At the PBEsol level, LiBr (F-43m) shows a polycrystalline Poisson's ratio ν (Hill average) of 0.366, a vt (polycrystal) of 1.445 km/s and a θD from elastic constants of 167.0 K. Measurements on LiBr (Fm-3m) find a Poisson's ratio of 0.267 (single crystal, 300 K) and a Debye temperature of 340 K. Measurements on LiBr (rock salt, Fm-3m) find a transverse speed of sound of 2.083 km/s (295 K, Hill average of single-crystal elastic constants, ultrasonic pulse). According to SCAN, Ta₂NbSi₆ (C222) has a DOS near EF (about ±0.2 eV) of 0.340 states/eV per atom. According to LDA, Zr₂TaNbN₄ (Pmm2) (+1% biaxial strain in the (001) plane) has a DOS near EF (about ±0.2 eV) of 0.332 states/eV per atom. According to PBE, Sr₂BiAsO₆ (I4/m) (-4.5% biaxial strain in the (001) plane, other dimensions held) has a calculated bandgap energy of 1.90 eV. According to HSE06@PBE, Zn₂SnGeN₄ (Pc) (+2% uniaxial strain along [100]) has a calculated bandgap energy of 1.93 eV. According to MS2, zinc-blende SiGe has a calculated bandgap energy of 0.95 eV. Experiment gives Si0.5Ge0.5 (alloy, amorphous) an optical gap of 1.45 eV (film, hydrogenated a-Si,Ge:H, about 50 at.% Ge, glow discharge, Tauc plot). According to LDA, MgZnO₂ (P3m1) (at 5 GPa) has a calculated direct gap Eg,dir of 1.841 eV. When MgZnO2 (alloy, P63mc) is measured, the band gap is 4.5 eV (film). According to PBEsol, MgZrH6 (R-3m) has a V/N of 6.7 Å3/atom. At the PBEsol level, Sc2TaNbO8 (P2) shows an isotropic shear modulus μ (Hill approximation) of 70.09 GPa and a Young's modulus E in the Hill approximation of 186.0 GPa. At the PBE level, matlockite (PbFCl) (P4/nmm) (remark: without LO-TO splitting) shows a highest-frequency Γ mode without LO–TO splitting of 276 cm-1. At the r2SCAN level, KTlIn2C2 (P-6m2) shows a V/N of 21.8 Å3/atom. At the HSE06 level, Mo₃InTe₃ (P6₃/m) (+2% uniaxial strain along [11-20], other dimensions held) shows a calculated bandgap energy of 0.00 eV. When unstrained Mo3InTe3 (P63/m) is measured, the band gap is 0 eV (a metal, no gap). According to PBEsol, InVSe₄ (P2₁/c) (-1% uniaxial strain along [010]) has a unit-cell edge length a of 6.282 Å, a unit-cell edge length b of 6.282 Å, a cell parameter along the c axis of 6.377 Å, a ρ of 6.360 g/cm3, a mean nearest-neighbor separation of 2.505 Å and a d_min(Se–first shell) of 2.441 Å. At the r2SCAN level, lithium fluoride (LiF) (Fm3̄m) (+1% biaxial strain in the (001) plane, other dimensions held) shows a strain energy Es of 0.880 meV atom⁻¹ and an average of the two in-plane principal stresses (tension taken as positive) of 1.762 GPa. At the LDA level, GeSb₂S₄ (R3m) shows a formation energy from the elements of -0.45 eV atom⁻¹. According to r2SCAN+D3(BJ), Al4P3As (R3m) has a formation energy from the elements of -0.69 eV atom⁻¹. At the PBE level, LaNiGa2 (Cmmm) (+3.6% uniaxial strain along [010]) shows a unit-cell edge length a of 4.237 Å, a unit-cell edge length b of 18.36 Å, a cell parameter along the c axis of 4.199 Å, a ρ of 6.851 g/cm3, a mean nearest-neighbor separation of 2.679 Å and a d_min(Ga–first shell) of 2.489 Å. At the BLYP level, Nb₄VC₅ (R3̄m) shows a calculated bandgap energy of 0.00 eV. According to HSE06@PBE, α-Ga₄GeO₈ has a calculated direct gap Eg,dir of 4.104 eV. According to rigid-ion Morse (force field), Ba₂TiSnO₆ (Fm3̄m) has an isotropic shear modulus μ (Hill approximation) of 88.36 GPa, a Young's modulus E in the Hill approximation of 223.6 GPa, a stiffness matrix element C11 of 240.0 GPa, a stiffness matrix element C12 of 117.9 GPa and a stiffness matrix element C44 of 113.2 GPa. According to PBE, PdNi₃GeSi₃ (Pm) (+2% uniaxial strain along [010]) has a DOS near EF (about ±0.2 eV) of 0.326 states/eV per atom, a strain energy Es of 0.461 meV atom⁻¹ and a σ (uniaxial, tension positive) of 0.829 GPa. At the PBE level, InTiCN (R3m) shows a formation energy from the elements of -0.06 eV atom⁻¹. According to PET-MAD-S 1.6 (machine-learned potential), Cu₂NF (P4̄m2) has a formation energy from the elements of -0.23 eV atom⁻¹. According to rigid-ion Morse (force field), BST50 (BaSrTi₂O₆) (P4/mmm) has an isotropic shear modulus μ (Hill approximation) of 90.63 GPa, a Young's modulus E in the Hill approximation of 229.9 GPa, a stiffness matrix element C11 of 238.5 GPa, a stiffness matrix element C12 of 131.0 GPa, a stiffness matrix element C13 of 127.9 GPa and a stiffness matrix element C33 of 237.3 GPa. According to PET-MAD-S 1.6 (machine-learned potential), Hf₂MoN₃ (P3̄m1) (remark: without LO-TO splitting) has a highest-frequency Γ mode without LO–TO splitting of 583 cm-1. According to PBEsol, TiPt₃ (Pm3̄m) (on the lattice of TiCo3) (remark: doubtful) has a DOS near EF (about ±0.2 eV) of 0.435 states/eV per atom. At the PBE level, LaMn₂Ge₂ (I4/mmm) (+1.12% shear strain between [001] and [100]) shows a DOS near EF (about ±0.2 eV) of 0.665 states/eV per atom, a spin polarisation near the Fermi level of -32.11 %, a highest spin moment of any atom of 2.133 μB, a strain energy Es of 0.541 meV atom⁻¹ and a shear stress σs of 0.873 GPa. Experiment gives unstrained LaMn2Ge2 (I4/mmm) an ordered moment of 3 μB (for Mn, 2 K, neutron diffraction). According to PBE, Co₃Ni₂Si₁₀ (C2/m) (+2.4% biaxial strain in the (001) plane) has a unit-cell edge length a of 12.91 Å, a unit-cell edge length b of 3.892 Å, a cell parameter along the c axis of 9.277 Å, a ρ of 4.798 g/cm3, a mean nearest-neighbor separation of 2.322 Å and a d_min(Ni–first shell) of 2.350 Å. According to r2SCAN, SnFe₃Mn₄O₁₂ (Im3̄) has a highest spin moment of any atom of 4.000 μB. According to r2SCAN, Ca₄GeN₄ (P2₁/c) has a d_min(N–first shell) of 1.883 Å and a largest N–ligand distance in the first coordination shell of 1.946 Å. According to PBE, GeSi₂N₄ (Pm) (-0.8% biaxial strain in the (001) plane) has a unit-cell edge length a of 7.740 Å, a unit-cell edge length b of 2.962 Å, a cell parameter along the c axis of 7.835 Å, a ρ of 3.926 g/cm3, a mean nearest-neighbor separation of 1.759 Å and a d_min(Si–first shell) of 1.726 Å. According to PBEsol, zabuyelite (lithium carbonate) (-1.5% biaxial strain in the (100) plane) has an effective mass of electrons of 1.78 m_0.